{"compound": "HgZn3S3Te", "space_group": "R3m", "system": "+1.6% biaxial strain in the (0001) plane", "method": "r²SCAN", "atomic volume [Å³/atom]": 23.5}
{"compound": "tantalum oxide triiodide", "space_group": "#12", "method": "HSE06+D3(BJ)", "computed E_gap [eV]": 1.80}
{"compound": "Ni4Sn", "space_group": "#166", "method": "GGA-PBEsol", "density of states N(E) averaged over approximately EF ± 0.2 eV [states/eV per atom]": 1.441, "spin polarization near the Fermi level [%]": -62.44, "largest local spin magnetic moment μ_spin [μ_B]": 0.646}
{"compound": "Ba2SrY3Ag3Ga3", "space_group": "#44", "method": "GGA-PBEsol", "density of states N(E) averaged over approximately EF ± 0.4 eV [states/eV per atom]": 0.705}
{"compound": "CuNb13O33", "space_group": "#12", "system": "+4.5% biaxial strain in the (100) plane, other dimensions held", "method": "r²SCAN", "strain energy per atom [meV/atom]": 60.76, "average in-plane normal stress (+ tensile, − compressive) [GPa]": 12.90}
{"compound": "InPd6Te", "space_group": "P4/mmm", "method": "optB88-vdW", "density of states N(E) averaged over approximately EF ± 0.2 eV [states/eV per atom]": 0.620}
{"compound": "Mg2Hg5S5Se2", "space_group": "#8", "method": "HSE", "computed E_gap [eV]": 0.92}
{"compound": "Ga4BP5", "space_group": "#160", "method": "PET-OMat-S (machine-learned potential)", "atomic volume [Å³/atom]": 19.0}
{"compound": "27R-carborundum", "space_group": "#160", "method": "CHGNet 0.3.0 (machine-learned potential)", "atomic volume [Å³/atom]": 10.5, "experiment": "volume = 10.34 Å³/atom (27-layer polytype, diffraction)"}
{"compound": "TiZrSnS6", "space_group": "R3", "system": "on the lattice of TiVSnS6", "method": "rev-vdW-DF2", "remark": "doubtful: the gap is so narrow that the bands may be crossed or inverted", "computed E_gap [eV]": 0.07}
{"compound": "AlB2-type tantalum diboride", "system": "-1% uniaxial strain along [0001]", "method": "r²SCAN", "a [angstrom]": 3.103, "lattice parameter c [angstrom]": 3.275, "mass density [g/cm³]": 12.32, "mean NN distance [angstrom]": 2.003, "minimum first-shell distance around Ta [angstrom]": 2.427, "maximum distance from Ta to its first-shell neighbors [angstrom]": 2.427, "experiment": "unstrained TaB2 (AlB2 type, P6/mmm): a = 3.08, c = 3.27 Å; unstrained TaB2 (P6/mmm): density = 12.6 g/cm³ (298 K)"}
{"compound": "Sr2YInTe4", "space_group": "#10", "method": "LDA", "remark": "doubtful: it includes the strain energy of another functional's geometry", "heat of formation [eV/atom]": -1.28}
{"compound": "CaNi3Si2", "space_group": "#191", "system": "+1% biaxial strain in the (10-10) plane", "method": "r²SCAN", "lattice parameter c [angstrom]": 3.607, "mass density [g/cm³]": 5.393, "mean NN distance [angstrom]": 2.443, "minimum first-shell distance around Ni [angstrom]": 2.329, "maximum distance from Ni to its first-shell neighbors [angstrom]": 2.615, "relative change in the (10-10) interplanar spacing [%]": -0.834}
{"compound": "MgGa6Al", "space_group": "#123", "system": "at 10 GPa", "method": "HSE", "computed E_gap [eV]": 0.00}
{"compound": "WMn2Zn", "space_group": "P4/mmm", "method": "HSE12", "remark": "doubtful", "single-crystal elastic constant C44 [GPa]": 92.30, "Hill-averaged Poisson ratio": 0.202, "longitudinal sound velocity vl (polycrystalline) [km/s]": 4.619, "shear sound speed (polycrystalline) [km/s]": 2.822, "Debye temperature from elastic constants [K]": 370.5}
{"compound": "Ni5Cu7", "space_group": "#156", "system": "+2.4% biaxial strain in the (0001) plane", "method": "GGA-PBEsol", "magnetic moment per atom [Bohr magnetons per atom]": 0.15}